Computed values

DFT-PBEsol run on trigonal AlBN2 (P3m1, no. 156), uniaxially strained by +2.4% along [0001] finished: mean transverse strain = -0.411 %
DFT-PBE run on rhombohedral GaInZn3O6 (R3m, no. 160), uniaxially strained by +1% along [0001] (remark: doubtful: the differences between the cells may be largely numerical noise or rounding) finished: hole mass (harmonic mean over directions) = 0.890 m_e
rev-vdW-DF2 run on 2H-tungsten ditelluride finished: calculated band gap = 0.78 eV; vs measured: WTe2 (1T' monolayer, Pmn21): band gap = 0.06 eV (monolayer, film, doped, ARPES)
WC run on hexagonal MgTl3 (P63/mmc, no. 194), uniaxial ε_[11-20] = +3%, ε⊥ = 0 (remark: doubtful) finished: density of states within about 0.2 eV of the Fermi level = 0.443 states/eV per atom
MACE-MPA-0 (machine-learned potential) run on orthorhombic ordered Ta0.5Nb0.5As0.5P0.5 (Imm2, no. 44), pressurized to 2.5 GPa finished: volume = 16.3 Å³/atom
SevenNet-l3i5 (machine-learned potential) run on MgTiGeO5 (Amm2), +2.4% biaxial strain in the (010) plane finished: energy relative to the unstrained cell = 7.793 meV/atom, mean in-plane stress, positive in tension = 4.262 GPa
MACE-MPA-0+D3(BJ) (machine-learned potential) run on Al4AsN3 (P-43m) finished: formation energy = -0.87 eV/atom
PET-OMat-S (machine-learned potential) run on tetragonal ordered W0.5Mo0.5O3 (P4mm, no. 99) (remark: without LO-TO splitting) finished: highest zone-center phonon frequency = 964 cm-1
DFT-PBEsol run on La2Mn3Ir3Ge4 (P2/m), -0.75% biaxial strain in the (001) plane finished: volume = 16.7 Å³/atom
DFT (LDA) run on monoclinic ordered CuIn0.5Ga0.5O2 (C2/m, no. 12), uniaxially strained by -1% along [001] finished: mean electron effective mass = 0.46 m_e
MACE-MPA-0 (machine-learned potential) run on Cd3Ga2O6 (R3m), +3% uniaxial strain along [11-20], other dimensions held finished: energy relative to the unstrained cell = 4.980 meV/atom, uniaxial stress, positive in tension = 3.680 GPa
DFT-PBE run on monoclinic CdSiO3 (cadmium metasilicate) (C2/m, no. 12) (remark: doubtful) finished: hole mass (harmonic mean over directions) = 2.314 m_e
MACE-MPA-0 (machine-learned potential) run on monoclinic Al3Cu (C2/m, no. 12) finished: volume = 15.1 Å³/atom
PET-MAD-S 1.6 (machine-learned potential) run on HfTaCSi (R3m), +1.2% biaxial strain in the (0001) plane finished: volume = 14.7 Å³/atom
MACE-MPA-0 (machine-learned potential) run on tetragonal Mn2CuAgSb2 (P-4m2, no. 115), +0.75% equibiaxial strain in (001) finished: volume = 18.9 Å³/atom
DFT-r2SCAN run on cubic MoTi (Pm-3m, no. 221), at the lattice parameters of WMo finished: density of states within about 0.2 eV of the Fermi level = 1.729 states/eV per atom, mean Fermi velocity = 4.238 10⁵ m/s
DFT-PBE run on α-quartz SiO2 (P3221), -1% biaxial strain in the (0001) plane finished: mean electron effective mass = 0.71 m_e; vs measured: SiO2 (amorphous): electron mass = 0.5 m_e (film, tunnelling effective mass, thermally grown thin oxide, Fowler-Nordheim tunnelling)
DFT-r2SCAN run on HfSeTe, sheet, +1.5% biaxial strain in its plane (remark: doubtful) finished: electron affinity = 4.64 eV
HSE06@PBE run on AlB7N8 (Cmm2), -1% uniaxial strain along [001] finished: calculated smallest direct gap = 5.452 eV
DFT-PBE run on trigonal HfTi2CN2 (P3m1, no. 156), uniaxially strained by +2% along [0001] finished: density of states within about 0.4 eV of the Fermi level = 0.349 states/eV per atom, energy relative to the unstrained cell = 5.255 meV/atom, uniaxial stress, positive in tension = 7.803 GPa
DFT-r2SCAN run on double perovskite barium magnesium tungstate (Fm-3m, no. 225) finished: volume = 13.4 Å³/atom; vs measured: volume = 13.35 Å³/atom (diffraction)
DFT-PBE run on tetragonal AuAsO2 (P4mm, no. 99) (remark: doubtful) finished: lattice constant c = 4.585 Å
DFT-PBE run on trigonal ZnS (zinc sulfide) (P3m1, no. 156), -2.4% equibiaxial strain in (0001) finished: mean electron effective mass = 0.17 m_e; vs measured: unstrained ZnS (phase not stated): electron mass = 0.28 m_e (at Γ)
DFT-PBE run on trigonal BiCuAg2 (P3m1, no. 156) (remark: doubtful) finished: mean Fermi velocity = 8.255 10⁵ m/s
LDA (VWN) run on orthorhombic Mn2GeB (Pmn21, no. 31) finished: net magnetic moment = 0.72 μB/atom
TPSS run on cubic Cu2O3 (copper(III) oxide) (Pn-3m, no. 224), at the lattice parameters of Ag2O3 finished: density of states within about 0.2 eV of the Fermi level = 1.134 states/eV per atom, largest spin moment on one atom = 0.000 μB
HSE06@PBE run on cubic SnZrBa2O6 (Fm-3m, no. 225) finished: calculated band gap = 6.06 eV; vs measured: BaZr0.5Sn0.5O3 (alloy, Pm-3m): band gap = 4.2 eV (UV-vis diffuse reflectance at room temperature)
DFT-r2SCAN run on ReMo2S3Se3, 2D slab, strained +1.5% along both in-plane axes finished: mean distance to the nearest neighbour = 2.441 Å, height between the outermost atoms = 3.297 Å, shortest distance from Se to its first shell of neighbours = 2.526 Å, longest distance from Se to its first shell of neighbours = 2.553 Å
r²SCAN+rVV10 run on orthorhombic MoW2TaSe8 (Pmm2, no. 25) finished: density of states within about 0.4 eV of the Fermi level = 0.303 states/eV per atom
PET-OMAD-S+D3(BJ) (machine-learned potential) run on cubic AgLuNa2I6 (Fm-3m, no. 225) (remark: without LO-TO splitting) finished: highest zone-center phonon frequency = 150 cm-1
DFT-PBEsol run on orthorhombic VLiK2S4 (Fddd, no. 70) finished: mean electron effective mass = 1.58 m_e
DFT-PBEsol run on Ag3Au3Pb2 (R3m), on the lattice of Ag3Au3Sn2 finished: mean distance to the nearest neighbour = 2.868 Å, mean distance from the Pb site to its 8 nearest neighbours = 2.886 Å